{"formula": "As5 Ga2 In4 P1", "sg": "Pm, No. 6", "case": "neutral As vacancy (V_As) (site 3 of 5), periodic cell with 24 atoms", "xc": "GGA-PBEsol", "calculated ε(lowest unoccupied) − ε(highest occupied) [eV]": 0.000}
{"formula": "Cu1 La1 Rh1 Zn1", "sg": "R3m, No. 160", "case": "(112̄0) face, film 6.4 angstroms in thickness", "xc": "HSE", "calculated bandgap energy [eV]": 0.0}
{"formula": "Cu2 Si2 Yb1", "sg": "I4/mmm, No. 139", "case": "(100) face, film 3.9 angstroms in thickness", "xc": "GGA-PBEsol", "surface formation energy [J/m^2]": 1.6}
{"formula": "Ba3In2P4", "sg": "C2/c", "case": "Si substituting for P (site 1 of 2), 1 in 16", "xc": "r²SCAN", "ΔE_sub [eV]": 2.1}
{"formula": "InGaSe2", "sg": "Pmm2", "xc": "vdW-DF2", "ΔH_f [eV atom⁻¹]": -0.5}
{"formula": "Ca1 Ge1 Hf1 O5", "sg": "C2/c, No. 15", "case": "substitutional N impurity at the O site (N_O) (site 1 of 3), sublattice concentration 1/20", "xc": "r2SCAN+rVV10", "ΔE_sub [eV]": 5.7}
{"formula": "Ca1 In3 Sc2", "sg": "P4/mmm, No. 123", "case": "substitutional La impurity at the Ca site (La_Ca), sublattice concentration 1/4", "xc": "r²SCAN", "density of states within about 0.4 eV of the Fermi energy [states/eV per atom]": 0.623}
{"formula": "MgLa2Zn4Si3", "sg": "C222", "case": "Al substituting for Zn (site 1 of 3), 1 in 12", "xc": "r2SCAN+SOC", "ΔE_sub [eV]": 0.3}
{"formula": "Ca1 Ga1 Pt2 Si1", "sg": "P4/nmm, No. 129", "case": "(100) face, film 8.3 angstroms in thickness", "xc": "GGA-PBEsol", "surface formation energy [J/m^2]": 1.2}
{"formula": "Ti2Ir3Rh3", "sg": "P-6m2", "case": "neutral Rh vacancy, 24-atom cell, from the pure elements", "xc": "HSE", "remark": "doubtful: it includes the strain energy of another functional's geometry", "defect formation energy [eV]": 2.8}
{"formula": "La1 Se2", "sg": "P2₁/c, No. 14", "case": "(001) face, film 12.6 angstroms in thickness", "xc": "r2SCAN+rVV10+SOC", "remark": "doubtful: it includes the strain energy of another functional's geometry", "surface formation energy [J/m^2]": 0.9}
{"formula": "1T-TiS₂", "sg": "P3̄m1, No. 164", "xc": "r2SCAN+D3(BJ)", "average volume per atom [Å³/atom]": 19, "observed": "volume 19.14 Å³/atom (diffraction)"}
{"formula": "Ga1 Ni1 Rh2 Sc4", "sg": "R3̄m, No. 166", "case": "(101̄0) face, film 6.5 angstroms in thickness", "xc": "r²SCAN", "mean nearest-neighbour distance [Å]": 2.632, "vertical distance between the film's topmost and bottommost nuclei [Å]": 5.444, "shortest interatomic distance d_min [Å]": 2.463}
{"formula": "YRhPdZn", "sg": "F-43m", "xc": "HSE", "calculated bandgap energy [eV]": 0.0}
{"formula": "FeNi6Ga", "sg": "P4/mmm", "case": "neutral Ni vacancy (next to 4 Ga and 8 Ni), 32-atom cell", "xc": "r²SCAN", "density of states within about 0.4 eV of the Fermi energy [states/eV per atom]": 0.575, "spin polarisation of the electronic states near the Fermi level [%]": -44.66, "net spin magnetic moment per cell [μB]": 24.92, "largest atomic spin magnetic moment [μB]": 3.204}
{"formula": "Hf4Zr3N7", "sg": "C2/m", "case": "neutral N vacancy (site 4 of 4), 42-atom cell, from the pure elements", "xc": "N12", "remark": "doubtful: it includes the strain energy of another functional's geometry", "defect formation energy [eV]": 3.1}
{"formula": "F6 In1 V1 Zn1", "sg": "P312, No. 149", "case": "(112̄0) face, film 5.3 angstroms in thickness", "xc": "HSE", "electron affinity [eV]": 2.5}
{"formula": "C1 Ga3 N2 P1 Si1", "sg": "Pm, No. 6", "xc": "WC", "remark": "doubtful: it includes the strain energy of another functional's geometry", "ΔE_mix vs. Pm Ga₃SiCN₃ and Pm Ga₃SiCP₃ [meV/atom]": 139.0}
{"formula": "La3Co3Bi", "sg": "P63/m", "xc": "GGA-PBEsol", "ΔH_f [eV atom⁻¹]": -0.3}
{"formula": "Au3 Ba1 Si1", "sg": "P4/nmm, No. 129", "xc": "r²SCAN", "theoretical density [g/cm^3]": 11.02, "mean nearest-neighbour distance [Å]": 2.668, "mean Si–neighbor distance (5 nearest neighbors) [Å]": 2.515}
{"formula": "Ba2 H2 Se3 Te1 Y2", "sg": "Fmmm, No. 69", "xc": "PET-OMAD-S (machine-learned potential)", "S-wave velocity of the polycrystalline material [km/s]": 2.491, "θ_D from the mean sound velocity [K]": 274.0}
{"formula": "Al1 In2 N7 Sc4", "sg": "Imm2, No. 44", "case": "neutral N vacancy (V_N) (site 1 of 7), 28-atom supercell, referenced to the pure elements", "xc": "HSE", "remark": "doubtful: it includes the strain energy of another functional's geometry", "defect formation energy [eV]": 3.3}
{"formula": "NiAs-type SnCu", "case": "substitutional In impurity at the Sn site (In_Sn), x_In = 25%", "xc": "HISS", "density of states within about 0.4 eV of the Fermi energy [states/eV per atom]": 0.245}
{"formula": "Ni1 Si1 Sr1", "sg": "P2₁3, No. 198", "xc": "GGA-PBEsol", "lowest ω_opt(Γ) (< 0 if imaginary) [cm^-1]": 83.10}
{"formula": "Sr2MgRhO6", "sg": "I4/m", "xc": "HSEsol", "remark": "not the ground state", "largest atomic spin magnetic moment [μB]": 1.449}
{"formula": "Pb3Sn2SeTe4", "sg": "I4/mmm", "case": "(110) surface, 9.5 Å film", "xc": "HISS", "calculated bandgap energy [eV]": 0.9}
{"formula": "Cu3 S3 Ta1 Te1", "sg": "R3m, No. 160", "case": "neutral Ta self-interstitial (Taᵢ), 32-atom supercell, referenced to the pure elements", "xc": "r2SCAN+D3(BJ)-ATM", "remark": "doubtful: it includes the strain energy of another functional's geometry", "defect formation energy [eV]": 3.6}
{"formula": "Al1 Cl2 F2 Rb1", "sg": "P4/mmm, No. 123", "xc": "HSE03", "calculated bandgap energy [eV]": 6.2}
{"formula": "F6 Li2 Si1", "sg": "P321, No. 150", "xc": "PBEsol+D3", "remark": "doubtful: it includes the strain energy of another functional's geometry", "ΔH_f [eV atom⁻¹]": -3.2, "observed": "formation enthalpy -2880 kJ/mol, or -3.317 eV/atom (298.15 K)"}
{"formula": "Ag2GeS2Te", "sg": "Imm2", "case": "(010) surface, 11.9 Å film", "xc": "GGA-PBEsol", "ionisation energy [eV]": 4.9}
{"formula": "ordered In₀.₁₂₅Ga₀.₁₂₅Al₀.₇₅N", "sg": "P3m1, No. 156", "xc": "PET-OMat-S (machine-learned potential)", "elastic modulus C44 [GPa]": 95.68, "Voigt-Reuss-Hill Poisson ratio ν_VRH": 0.250, "empirically predicted hardness H_V [GPa]": 16.03}
{"formula": "GeSb2Te4", "sg": "R3m", "case": "Ru substituting for Sb (site 2 of 2), 1 in 8", "xc": "MGGAC", "calculated max. energy gap near E_F [eV]": 0.332, "calculated ε(lowest unoccupied) − ε(highest occupied) [eV]": 0.000}